With N12-SX, we obtain for the (010) surface of CdZn3S3Se (Cm) (3.9 Å film) a computed energy gap of 3.91 eV.

With HSE12, we obtain for a (10-11) surface slab of Cl6HfRb2 (about 12 Å thick ({111} on the underlying cubic axes), with Tl for the outermost Rb) a computed energy gap of 5.57 eV.

Calculations on the (110) surface of Hf5Rh4Cu (P4/mmm) (6.9 Å film) with HISS yield a computed energy gap of 0.00 eV.

With GGA-PBEsol, we obtain for Ge5Pb3Sc4 (Cm) a computed energy gap of 0.00 eV.

With HSE06+D3, we obtain for a two-dimensional (2D) nanosheet of ordered BiSbSe1.5Te1.5 (P2/m) (2 layers) a computed energy gap of 0.62 eV.

Calculations on the (1 1 0) surface of Ag8Au2In (C2/m) (7.9 Å film) with r²SCAN yield a computed energy gap of 0.00 eV.

Calculations on the (10-10) surface of NiP2W (P63/mmc) (14.4 Å film) with HSEsol yield a computed energy gap of 0.00 eV.

With GGA-PBEsol, we obtain for MoNb5Ti2 (I4/mmm) a computed energy gap of 0.00 eV.

With HSEsol, we obtain for Ba3EuO10Ti4 (I4/mmm) a computed energy gap of 0.00 eV.

Calculations on the (0 1 0) surface of Hf2MoSi2Ta (Pmc21) (16.5 Å film) with HISS yield a computed energy gap of 0.00 eV.

With r2SCAN+rVV10, we obtain for the (1 0 0) surface of ordered Sr0.5Ca0.5NbO3 (I-42m) (11.2 Å film) a computed energy gap of 0.00 eV.

Measurements on bulk O3Y2 (Ia-3) find an optical gap of 5.61 eV (polycrystal, Tauc analysis of the UV absorption edge). Calculations on the (0 0 1) surface of Gd2S3-type O3Y2 (12.8 Å film) with GW (G0W0@PBE) yield a computed energy gap of 3.96 eV.

With PBEsol+DMFT, we obtain for TiW (Cmme) a computed energy gap of 0.00 eV.

Calculations on the (1 0 0) surface of IrO3Sr2 (Immm) (5.5 Å film) with HSEsol yield a computed energy gap of 0.00 eV.

Calculations on D023 MgAg3 (I4/mmm) with r²SCAN yield a computed energy gap of 0.00 eV.

Calculations on Ca2IrLa (Pnma) with HSEsol yield a computed energy gap of 0.00 eV.

With SOGGA11-X, we obtain for Pb3S4Zn (P-1) a computed energy gap of 2.77 eV.

Calculations on AuTi2V (Ama2) with HSE yield a computed energy gap of 0.00 eV.

Calculations on the (0 0 1) surface of Cs4O4Ru (I4/m) (8.8 Å film) with HSE (remark: not the ground state) yield a computed energy gap of 1.88 eV.

Experiment gives AgAlSe2 (I-42d) a band gap of 2.55 eV (chalcopyrite). With DD-r2SCANH, we obtain for chalcopyrite AgAlSe2 a computed energy gap of 2.61 eV.

Calculations on IrPTe (Pmn21) with HSE yield a computed energy gap of 0.96 eV.

With HSE, we obtain for the (1 1 0) surface of CsI3Zn (C2/m) (8.2 Å film) a computed energy gap of 4.49 eV.

With HSEsol, we obtain for Fe5MnNi6 (Cm) a computed energy gap of 0.00 eV.

Calculations on the (0 0 1) surface of ordered Mg2In2.5Ga0.5 (P-1) (13.5 Å film) with HSE yield a computed energy gap of 0.00 eV.

With HSE, we obtain for PtSe (P42/m) a computed energy gap of 0.97 eV.

Calculations on the (1 0 0) surface of Ba2InMg6 (C2/m) (21.2 Å film) with HISS yield a computed energy gap of 0.00 eV.

Calculations on the (10-10) surface of Ag6LaSr2 (P6/mmm) (21.3 Å film) with HSE yield a computed energy gap of 0.00 eV.

With HSE, we obtain for ordered USi0.5Ge0.5O4 (I-4) (remark: doubtful) a computed energy gap of 0.00 eV.

With HSEsol, we obtain for the (100) surface of ZrNbSb (Pnma) (14.7 Å film) a computed energy gap of 0.00 eV.

In experiments on O2Si (phase not stated), the band gap is 8.6 eV (bulk). Calculations on beta-cristobalite O2Si (I-42d) with RS-DDH yield a computed energy gap of 10.19 eV.

With LDA, we obtain for Mn2Fe (C2/c) a computed energy gap of 0.00 eV.

With HISS, we obtain for the (11-20) surface of SSeTlY (P63mc) (8.0 Å film) a computed energy gap of 2.92 eV.